## WMoS2Se2 (P-6m2), ε_biax = -1.2% in the (0001) plane
GFN1-xTB (tight binding) results
remark: doubtful: it relaxed to a cell whose proportions differ from the given one's by over 8%
computed energy gap: 1.42 eV
experiment: WMoS2Se2 (alloy, P63/mmc): optical gap 1.74 eV (nanostructure, UV-Vis absorbance)

## In6Se7 (P21/m)
r2SCAN meta-GGA results
computed energy gap: 0.17 eV
experiment: band gap 0.34 eV (monoclinic, In6Te7 type, indirect)